First-principles data

Q: What does PBEsol give for In4SiS4 [Cc] (remark: doubtful)?
A: The mean electron mass is 0.24 m_e.

Q: What does r2SCAN give for a sheet of GeSb2Te4 (-2% uniaxial strain along a shortest lattice vector) (remark: doubtful: the k-points may have missed a band edge, or a crossing of bands)?
A: The mean electron mass is 2.12 m_e.

Q: What does r2SCAN give for AgSeO2F [P2_1/m]?
A: The volume is 15.7 Å³/atom.

Task: estimate the r2SCAN result for PtMn [P4/mmm] (+3% biaxial strain in the (100) plane, other dimensions held) (remark: doubtful: the run may have ended in a false, metastable or unconverged electronic or spin state).
Answer: density of states within about 0.4 eV of the Fermi level 0.350 states/eV per atom

Q: What does r2SCAN give for In2ZnTi [P4/mmm]?
A: The lowest optical phonon at the zone centre (negative if imaginary) is 98.57 cm⁻¹.

Task: estimate the rVV10 result for C6H18SSi2 [C2/c] (at 8 GPa).
Answer: mean electron mass 0.61 m_e

Q: What does HSE06 give for TlPS3 [Immm]?
A: The lattice constant a is 7.099 Å, the lattice constant b is 8.346 Å, the lattice constant c is 9.096 Å, the density is 4.086 g/cm³ and the mean distance to the nearest neighbour is 2.279 Å.
Experimentally, it has a = 6.892, b = 7.932, c = 9.019 Å (diffraction, on the paper's own axes).

Q: What does LDA give for Cu2V [Cmcm] (remark: doubtful: it includes the strain energy of another functional's geometry)?
A: The energy of formation is 0.17 eV/atom.

Q: What does PET-OMAD-S (machine-learned potential) give for CuV7 [I4/mmm]?
A: The energy of formation is 0.06 eV/atom.

Q: What does LDA give for C15 W2Hf?
A: The volume is 17.5 Å³/atom.
Measurements on it find a volume of 18.23 Å³/atom (diffraction).

Q: What does HSE06 give for NbTi2Ge2 [P4/mbm]?
A: The energy of formation is -0.72 eV/atom.

Task: estimate the HISS result for Sn2AgNi3Sb [Cm].
Answer: density of states within about 0.2 eV of the Fermi level 0.272 states/eV per atom

Q: What does LDA give for AlCoRuNb [F-43m]?
A: The density of states within about 0.2 eV of the Fermi level is 0.823 states/eV per atom, the mean Fermi velocity is 2.444 10⁵ m/s, the spin polarisation near the Fermi level is 26.40 % and the largest spin moment on one atom is 0.541 μB.

Q: What does PBEsol+DMFT give for CrWSc [Imma]?
A: The largest lasting moment of a d shell in the paramagnet is 0.450 μB, the largest instantaneous moment of a d shell is 2.088 μB and the mass enhancement of the quasiparticles is 1.196.

Task: estimate the SevenNet-0 (machine-learned potential) result for NbNi2Fe [P4/mmm].
Answer: lowest optical phonon at the zone centre (negative if imaginary) 106.2 cm⁻¹

Q: What does MS2 give for GeSi7 [R-3m] (+2.4% biaxial strain in the (0001) plane)?
A: The density of states within about 0.2 eV of the Fermi level is 0.444 states/eV per atom.